Calculated properties

HISS predicts that ZnGa2SnN4 (I-4, No. 82) has a calculated minimum vertical band gap of 2.726 eV.
DFT-PBEsol predicts that HfTiSi2O8 (C222) (-1.5% uniaxial strain along [010]) has a calculated minimum vertical band gap of 2.500 eV.
DD-RSH-CAM predicts that GeFBr (C2/m) has a calculated minimum vertical band gap of 4.715 eV.
RS-DDH predicts that Cd4HgZnS6 (P3m1, No. 156) (lattice parameters set to Cd4HgZnSe6 values) has a calculated minimum vertical band gap of 1.490 eV.
WC predicts that tetragonal zircon BiVO4 (I41/amd, No. 141) (+1.6% biaxial strain in (001), no Poisson relaxation) has a calculated minimum vertical band gap of 2.670 eV.
hybrid DFT (HSE06) predicts that GaAl2As2Sb (I-4m2, No. 119) has a calculated minimum vertical band gap of 1.703 eV.
hybrid DFT (HSE06) gives KIrS2 (R3m) a calculated minimum vertical band gap of 2.447 eV.
DD-RSH-CAM gives Ca4HfGe3O12 (P-1) a calculated minimum vertical band gap of 6.629 eV.
hybrid DFT (HSE06) gives InSnF5 (Immm, No. 71) (+1.5% biaxial strain in (001), no Poisson relaxation) a calculated minimum vertical band gap of 4.038 eV.
hybrid DFT (HSE06) predicts that Ag2SnCdCl6 (R3, No. 146) has a calculated minimum vertical band gap of 3.901 eV.
PBE0 gives BeCuAlSe3 (Cm, No. 8) a calculated minimum vertical band gap of 3.148 eV.
hybrid DFT (HSE06) predicts that SrGeTe2 (R-3m, No. 166) (lattice parameters set to CaGeTe2 values) has a calculated minimum vertical band gap of 2.151 eV.
DFT (r2SCAN) predicts that Sr2PdH4 (I4/mmm, No. 139) has a calculated minimum vertical band gap of 1.475 eV.
hybrid DFT (HSE06) gives YSc3C2S2 (P3m1, No. 156) (remark: doubtful) a calculated minimum vertical band gap of 1.160 eV.
HSE06+D3 predicts that cubic SrCl2 (-2.4% axial strain along [110] at fixed cross-section) has a calculated minimum vertical band gap of 6.793 eV, an E(ε) − E(0) of 3.356 meV atom⁻¹ and a stress along the uniaxial loading direction (positive for tension) of -1.396 GPa. In the lab, unstrained SrCl2 (Fm-3m) shows a band gap of 7.5 eV.
evGW0@r²SCAN predicts that MgZnSe2 (R3m, No. 160) (biaxial ε∥ = -3.6%, (0001) plane) has a calculated minimum vertical band gap of 3.396 eV.
HSEsol gives NaN3 (R-3m, No. 166) a calculated minimum vertical band gap of 5.853 eV.
HSE12 predicts that Ga2Te5 (I4/m, No. 87) (uniaxial [100] strain of +0.75%) has a calculated minimum vertical band gap of 1.938 eV, an E(ε) − E(0) of 0.220 meV atom⁻¹ and a stress along the uniaxial loading direction (positive for tension) of 0.277 GPa. Experimentally, Ga2Te5 (I4/m) has a smallest direct gap of 1.36 eV (film, optical absorption corrected for scattering).
DFT (r2SCAN) predicts that ZrSe2 (R3m, No. 160) has a calculated minimum vertical band gap of 1.097 eV. In the lab, ZrSe2 (P-3m1) shows a smallest direct gap of 1.61 eV.
hybrid DFT (HSE06) predicts that Ba4RhAsBrCl (P2/m, No. 10) (uniaxial [010] strain of +2%) has a calculated minimum vertical band gap of 1.481 eV.
EV93 gives SrCa3O4 (Pm-3m, No. 221) (biaxial ε∥ = +1%, (001) plane) a calculated minimum vertical band gap of 3.668 eV.
evGW0@r²SCAN predicts that CdHg2ZnTe4 (P-4m2, No. 115) (biaxial ε∥ = -2%, (110) plane) has a calculated minimum vertical band gap of 0.751 eV.
BEEF-vdW predicts that ZrS2 (I4/m) has a calculated minimum vertical band gap of 1.318 eV.
rMGGAC predicts that CsRbGeBr4 (I4mm, No. 107) has a calculated minimum vertical band gap of 1.680 eV.